Calculated properties

Experimentally, Ag2O (Pn-3m) has a volume of 17.98 Å³/atom (diffraction).
Task: estimate the SevenNet-l3i5 (machine-learned potential) result for Ag2O [Imma, orthorhombic].
Answer: atomic volume 17.3 Å^3/atom

Task: estimate the MACE-MPA-0 (machine-learned potential) result for In6GaBi [P4/mmm, tetragonal] (+3% isotropic strain within the (100) plane).
Answer: atomic volume 27.1 Å^3/atom

Q: What does DFT-PBEsol give for Zr6In2N [P4/mmm, tetragonal] (uniaxial [110] strain of -1%)?
A: The atomic volume is 19.5 Å^3/atom.

Q: What does DFT-PBEsol give for Ba3Ga2Ge2 [Immm, orthorhombic] (+2.4% isotropic strain within the (001) plane)?
A: The atomic volume is 31.3 Å^3/atom.

Q: What does DFT (r2SCAN) give for Ir2AgCu3Al2 [R3m] (+2% biaxial strain in the (0001) plane)?
A: The atomic volume is 13.7 Å^3/atom.

Task: estimate the HSE06+D3 result for CS2 [P4_2/mnm, tetragonal] (under 2 GPa pressure).
Answer: atomic volume 23.4 Å^3/atom

Task: estimate the hybrid DFT (HSE06) result for Y4Ir7Pb6 [Im-3m, cubic] (uniaxial [001] strain of -0.5%).
Answer: atomic volume 20.2 Å^3/atom

Task: estimate the DFT-PBEsol result for AcCd2BiO6 [R3] (-1.2% biaxial strain in the (0001) plane).
Answer: atomic volume 15.0 Å^3/atom

Q: What does PBEsol0 give for CdZnSeTe [R3m]?
A: The atomic volume is 27.8 Å^3/atom.

Task: estimate the rVV10 result for Pb2In2S3Po2 [P-3m1, trigonal].
Answer: atomic volume 29.3 Å^3/atom

When unstrained NiO (Fm-3m) is measured, the volume is 9.08 Å³/atom (diffraction).
Q: What does PET-OMat-S (machine-learned potential) give for NiO [R-3m, rhombohedral] (uniaxial [1-100] strain of +1.5%)?
A: The atomic volume is 9.5 Å^3/atom.

Task: estimate the DFT-PBEsol result for GaSe2 [P1, triclinic] (remark: doubtful: this method may have relaxed the cell to another structure than the given one).
Answer: atomic volume 23.9 Å^3/atom

Task: estimate the DFT (LDA) result for U2PN2 [P-3m1].
Answer: atomic volume 15.3 Å^3/atom

Task: estimate the DFT-PBEsol result for Ir2Rh3Ag [P3m1, trigonal] (uniaxial [0001] strain of -0.75%).
Answer: atomic volume 14.2 Å^3/atom

Task: estimate the DFT (r2SCAN) result for AgYS2O8 [C2/m, monoclinic].
Answer: atomic volume 14.8 Å^3/atom

Experimentally, unstrained AuAl2 (Fm-3m) has a volume of 18.00 Å³/atom (diffraction).
Task: estimate the DFT (r2SCAN) result for purple gold (AuAl2) (uniaxial [110] strain of +2%).
Answer: atomic volume 18.2 Å^3/atom